Computed values

Cd5SeTe4 (100) (I-4m2), thickness t = 6.8 Å / r²SCAN / calculated minimum direct energy gap: 1.682 eV; vs experiment: bulk Cd5SeTe4 (alloy, F-43m): band gap 1.43 eV (photoluminescence)
ZrTl2Cl4Br2 (C2/m) / HISS / calculated minimum direct energy gap: 4.822 eV / harmonic average of the effective mass of holes over crystal directions: 1.444 m_e
α-Rb2Te (Pnma) / HSE12s+SOC / calculated minimum direct energy gap: 2.331 eV
AgBS2 (001) (C2/c), thickness t = 4.6 Å / HSE06 / calculated minimum direct energy gap: 3.821 eV
alpha-cristobalite beryllium fluoride (P41212) / r²SCAN / calculated minimum direct energy gap: 9.233 eV
Mo2STe3 (C2/m), 2D sheet, 1-layer-thick film / HISS+SOC / calculated minimum direct energy gap: 1.371 eV
ZrIn2Cl6 (001) (C2/m), thickness t = 17.2 Å / HSE06 / calculated minimum direct energy gap: 3.677 eV
HfTlS2Cl (P21/m) / HSE06 / calculated minimum direct energy gap: 2.263 eV
Cd2BeSeTe2 (Imm2) / HSE06 / calculated minimum direct energy gap: 1.703 eV
TaYN2O (110) (Pmc21), thickness t = 9.0 Å / HISS / calculated minimum direct energy gap: 3.272 eV; vs experiment: bulk TaYN2O (alloy, Pnma): band gap 2.1 eV (diffuse reflectance)
Hf3N4 (C2/m), (001) surface, 5.4 Å film / HSEsol / calculated minimum direct energy gap: 3.155 eV; vs experiment: bulk Hf3N4 (I-43d): band gap 2.05 eV (soft X-ray absorption and emission spectroscopy)
CdCu2GeSSe3 (Cm) / HSEsol / calculated minimum direct energy gap: 0.989 eV
PbGaIO6 (P312) / BLYP / calculated minimum direct energy gap: 2.333 eV
Pb2HgSr4 (R-3m) / HSE12 / calculated minimum direct energy gap: 0.595 eV
CaSb2O4 (C2/m) / LDA / calculated minimum direct energy gap: 2.692 eV
InScN2 (100) (Pmma), thickness t = 11.3 Å / HISS / calculated minimum direct energy gap: 1.104 eV
2H-tungsten ditelluride, 2D sheet, 4 ML / revTPSS / calculated minimum direct energy gap: 0.987 eV
ThFr2I6 (10-10) (P-3m1), thickness t = 14.5 Å / HISS / calculated minimum direct energy gap: 4.479 eV
PbSnS2 (P21/c) / GW (G0W0 from r2SCAN) / calculated minimum direct energy gap: 1.408 eV
ZrHf2SiC4 (11-20) (P3m1), thickness t = 5.2 Å / HSE06 / calculated minimum direct energy gap: 1.203 eV
Zn3SSe2 (100) (I-4m2), thickness t = 5.9 Å / HISS+SOC / calculated minimum direct energy gap: 3.429 eV
Te (tellurium) (P212121), (010) face, thickness t = 17.0 Å / HISS+SOC (remark: doubtful) / calculated minimum direct energy gap: 0.969 eV; vs experiment: bulk Te (hexagonal, P3121): band gap 0.33 eV
BiScCa2O6 (P21/c) / HSE06 / calculated minimum direct energy gap: 4.097 eV
Pt2S3Se (P2/m) / r²SCAN / calculated minimum direct energy gap: 0.805 eV
TiSe2 (titanium diselenide), (001)-cut slab, ~8 Å thick / HSE06 / calculated minimum direct energy gap: 0.363 eV
CdZnTe2 (Pmc21), (110) surface, 11.5 Å film / PBEsol+D3(BJ) / calculated minimum direct energy gap: 1.339 eV
GaCaLiN2 (010) (P21/c), thickness t = 10.3 Å / r2SCAN+D4 / calculated minimum direct energy gap: 2.149 eV
CdZnSeTe (Cc), (010) surface, 8.6 Å film / r²SCAN / calculated minimum direct energy gap: 2.012 eV
K2Mg2Si2O7 (P-31m) / HSE06 / calculated minimum direct energy gap: 7.058 eV
SnBr2 (P63/m) / HSE06 / calculated minimum direct energy gap: 3.359 eV; vs experiment: SnBr2 (Pnma): band gap 3.4 eV
ZrO2 (zirconia), (001)-cut slab, thickness ≈ 8 Å, Se substituted for the outermost O / PBE0@PBE / calculated minimum direct energy gap: 2.978 eV
Hg3SSe2 (100) (Cmc21), thickness t = 12.8 Å / PBEsol / calculated minimum direct energy gap: 0.468 eV